Computed values

cubic ordered PbHf0.5Ti0.5O3 [No. 225], +0.75% equibiaxial strain in (001); GGA-PBEsol; volume: 13.0 Å³ per atom
SnSi3C2Ge2 [Pmm2], +0.75% uniaxial strain along [010]; GGA-PBE; volume: 17.2 Å³ per atom
VFeSb [F-43m]; r2SCAN meta-GGA; volume: 15.9 Å³ per atom
fluorite-type SnO2 [No. 225]; PBE+rVV10L; volume: 11.3 Å³ per atom [experiment: SnO2 (P42/mnm): volume 11.91 Å³/atom (diffraction)]
monoclinic KNiV2O7 [No. 13]; PBE+U; volume: 12.6 Å³ per atom
alpha-quartz-type GaAsO4, +1.5% equibiaxial strain in (11-20); MACE-MPA-0 (machine-learned potential); volume: 15.5 Å³ per atom [experiment: unstrained GaAsO4 (P3121): volume 13.61 Å³/atom (173 K, diffraction)]
trigonal NbWSSe3 [No. 156], -1% equibiaxial strain in (0001); GFN1-xTB (tight binding) (remark: doubtful: it relaxed to a cell whose proportions differ from the given one's by over 8%); volume: 17.5 Å³ per atom
cubic Li3Sb, +2.4% equibiaxial strain in (111); MACE-MPA-0 (machine-learned potential); volume: 18.5 Å³ per atom [experiment: unstrained Li3Sb (Fm-3m): volume 17.75 Å³/atom (diffraction)]
monoclinic RuNiSi2 [No. 4], +0.8% strain applied along the [001] axis; GGA-PBEsol; volume: 12.0 Å³ per atom
galena (PbS); MS2; volume: 26.3 Å³ per atom [experiment: volume 25.91 Å³/atom (150 K, diffraction)]
Co3Cu2 [P-3m1]; MACE-MPA-0 (machine-learned potential); volume: 11.3 Å³ per atom
cubic ordered Al0.75In0.25As [No. 215], +0.5% strain applied along the [110] axis; r2SCAN meta-GGA; volume: 24.2 Å³ per atom
tetragonal Co2Au [No. 139]; GGA-PBE; volume: 13.4 Å³ per atom
bcc Ti; SevenNet-0 (machine-learned potential); volume: 17.2 Å³ per atom [experiment: volume 17.68 Å³/atom (298 K, diffraction)]
KLaO2 [R-3m]; GGA-PBEsol; volume: 18.2 Å³ per atom [experiment: volume 18.49 Å³/atom (diffraction)]
beta-quartz SiO2, +1.5% strain applied along the [1-100] axis; r2SCAN meta-GGA; volume: 13.7 Å³ per atom [experiment: unstrained SiO2 (P6222): volume 13.23 Å³/atom (diffraction)]